Cu(NH3)2Cl2 (Cmcm): theory against experiment

Volume: experiment: 10.67 Å³/atom (diffraction) | calculated: r2SCAN+rVV10 10.46 Å³/atom; r2SCAN+U+rVV10 10.47 Å³/atom